Calculations on intermetallic IrBi4 in R-3m, rhombohedral with r2SCAN+rVV10 yield a cell volume per atom of 32 Å3/atom. Measurements on it find a volume of 31.76 Å³/atom (293 K, diffraction).
With DFT (r2SCAN), we obtain for Ca2LaS3 (calcium lanthanum sulfide) in Immm, orthorhombic a cell volume per atom of 24 Å3/atom.
With DFT (r2SCAN), we obtain for intermetallic Ca3Ni2Zn4 in C2/m, monoclinic a cell volume per atom of 20 Å3/atom.
Calculations on CoFeAlS4 in P4122 with DFT (r2SCAN) yield a cell volume per atom of 17 Å3/atom.
Calculations on intermetallic Fe4Ir5Zn in P4/mmm, tetragonal with DFT (r2SCAN) yield a cell volume per atom of 13 Å3/atom.
Calculations on CsAgAcBr5 (cesium silver actinium bromide) in C2/c, monoclinic with r2SCAN+rVV10 yield a cell volume per atom of 40 Å3/atom.
With DFT (r2SCAN), we obtain for NbAuZnGa in Pmmm a cell volume per atom of 16 Å3/atom.
Calculations on CuAu2Al2 in Pmmn with DFT (r2SCAN) yield a cell volume per atom of 17 Å3/atom.
With DFT (r2SCAN), we obtain for intermetallic Sc2RhPtIn4 in Amm2, orthorhombic a cell volume per atom of 20 Å3/atom.
With DFT (r2SCAN), we obtain for intermetallic Mg6In5Bi in Immm, orthorhombic a cell volume per atom of 23 Å3/atom.
With DFT (r2SCAN), we obtain for intermetallic Y2Pt9Al in Cmmm, orthorhombic a cell volume per atom of 18 Å3/atom.
Calculations on V3Se4 (vanadium selenide) in P6_3/m, hexagonal with DFT (r2SCAN) yield a cell volume per atom of 21 Å3/atom. As measured, V3Se4 (C2/m) has a volume of 18.24 Å³/atom (diffraction).
With r2SCAN+U, we obtain for TiVO4 in C2 a cell volume per atom of 11 Å3/atom.
With DFT (r2SCAN), we obtain for TaNb5C4 in C2/m a cell volume per atom of 13 Å3/atom.
With r2SCAN+rVV10, we obtain for Sr2GeP2 in P2_1/c, monoclinic a cell volume per atom of 26 Å3/atom.
With DFT (r2SCAN), we obtain for Sc2RuSi2 in C2/m a cell volume per atom of 17 Å3/atom.
With DFT (r2SCAN), we obtain for intermetallic Y11Rh4Zn9 in Cmmm, orthorhombic a cell volume per atom of 21 Å3/atom.
Calculations on NiRhRuO6 (nickel rhodium ruthenium oxide) in P-31c, trigonal with r2SCAN+U yield a cell volume per atom of 10 Å3/atom.
Calculations on MnTi5S10 (manganese titanium sulfide) in P-3m1, trigonal with r2SCAN+rVV10 yield a cell volume per atom of 18 Å3/atom.
With DFT (r2SCAN), we obtain for BiRhO3 (bismuth rhodium oxide) in R3c, rhombohedral a cell volume per atom of 12 Å3/atom.
Calculations on Au2Zn2Sn in P4/mbm with DFT (r2SCAN) yield a cell volume per atom of 18 Å3/atom.
With DFT (r2SCAN), we obtain for BaSn2O3 (barium tin oxide) in Imma, orthorhombic a cell volume per atom of 22 Å3/atom.
With DFT (r2SCAN), we obtain for LaPuH5 (lanthanum plutonium hydride) in Cc, monoclinic a cell volume per atom of 12 Å3/atom.
With r2SCAN+rVV10, we obtain for Cs2SrPbCl6 (cesium strontium lead chloride) in Fm-3m, cubic a cell volume per atom of 36 Å3/atom.
Calculations on Sc5Ir4Si10 (scandium iridium silicide) in P4/mbm, tetragonal with DFT (r2SCAN) yield a cell volume per atom of 16 Å3/atom.
Calculations on intermetallic Li4Rh2TlIn in P-4m2, tetragonal with DFT (r2SCAN) yield a cell volume per atom of 16 Å3/atom.
Calculations on intermetallic Ta8Nb in I4/mmm, tetragonal with DFT (r2SCAN) yield a cell volume per atom of 18 Å3/atom.
Calculations on K4PuO5 in P-1 with DFT (r2SCAN) yield a cell volume per atom of 18 Å3/atom.
Calculations on filled skutterudite NdPt4Ge12 with DFT (r2SCAN) yield a cell volume per atom of 19 Å3/atom.
Calculations on Cs2RbP2 (cesium rubidium phosphide) in C2/c, monoclinic with r2SCAN+rVV10 yield a cell volume per atom of 37 Å3/atom.
With DFT (r2SCAN), we obtain for B2 ErZn a cell volume per atom of 22 Å3/atom.
With DFT (r2SCAN), we obtain for AcMg2Pt in Cmcm a cell volume per atom of 25 Å3/atom.